Simulation summary

## lillianite Bi₂Pb₃S₆
AM05 results
a: 4.075 Å
lattice parameter b: 13.408 Å
cell parameter along the c axis: 20.609 Å
experiment: a = 4.09, b = 13.58, c = 20.51 Å (diffraction, on the paper's own axes)

## Bi2Ga4O9 (space group Pbam)
PBE0 results
a: 7.987 Å
lattice parameter b: 8.318 Å
cell parameter along the c axis: 5.912 Å
experiment: a = 7.93, b = 8.305, c = 5.898 Å (300 K, diffraction, on the paper's own axes)

## LaCuOTe (space group P4/nmm)
PBE0 results
a: 4.175 Å
cell parameter along the c axis: 9.423 Å
experiment: a = 4.181, c = 9.342 Å (Rietveld refinement of powder diffraction)

## KClO4 (space group Pnma)
r²SCAN+D4 results
a: 8.725 Å
lattice parameter b: 5.592 Å
cell parameter along the c axis: 7.184 Å
experiment: a = 8.82 Å (oP24, on the paper's own axes)

## half-Heusler BiPdEr
DFT (PBE) results
a: 6.691 Å
experiment: a = 6.595 Å (300 K, powder X-ray diffraction)

## diiron arsenide (space group P4/nmm, #129)
AM05 results
a: 3.543 Å
cell parameter along the c axis: 5.778 Å
experiment: a = 3.634, c = 5.985 Å (Cu2Sb type)

## SbSBr (space group Pnma)
OFR2 results
a: 8.307 Å
lattice parameter b: 3.926 Å
cell parameter along the c axis: 9.888 Å
experiment: a = 8.2, b = 3.95, c = 9.7 Å (diffraction, on the paper's own axes)

## Ba2SmInTe5 (space group Cmc21)
AM05 results
a: 4.548 Å
lattice parameter b: 20.332 Å
cell parameter along the c axis: 14.025 Å
experiment: a = 4.535, b = 20.151, c = 14.086 Å (153 K, diffraction, on the paper's own axes)

## Fe₂Ca₃Si₃O₁₂ (space group Ia-3d, #230)
vdW-DF3-opt2 results
a: 12.081 Å
experiment: a = 12.04 Å (garnet)

## zircon-type erbium vanadate
r²SCAN+D4 results
a: 7.042 Å
cell parameter along the c axis: 6.224 Å
experiment: a = 7.103, c = 6.305 Å (zircon)

## AlB2-type YB2 (space group P6/mmm)
revPBE+D3 results
a: 3.253 Å
cell parameter along the c axis: 3.825 Å
experiment: a = 3.3 Å (AlB2 type)

## wurtzite cadmium(II) selenide
LAK results
a: 4.408 Å
cell parameter along the c axis: 7.203 Å
experiment: a = 6.05 Å

## stannite Cu2ZnGeSe4 (space group I-42m)
rVV10 results
a: 5.693 Å
cell parameter along the c axis: 11.396 Å
experiment: a = 5.61 Å (reported as stannite, Cu/Zn disorder likely, X-ray diffraction)

## B2 ScRu (space group Pm-3m)
RPBE results
a: 3.238 Å
experiment: a = 3.203 Å (experimental lattice constant quoted from earlier work)

## EuLi₂GeS₄ (space group I-42m, #121)
HSEsol results
a: 6.491 Å
cell parameter along the c axis: 7.614 Å
experiment: a = 6.545, c = 7.696 Å (tetragonal, 173 K)

## FeB-type NiY (space group Pnma, #62)
r²SCANh results
a: 6.999 Å
lattice parameter b: 4.248 Å
cell parameter along the c axis: 5.349 Å
experiment: a = 7.12 Å (single crystal, single-crystal rotation and Weissenberg X-ray photographs, on the paper's own axes)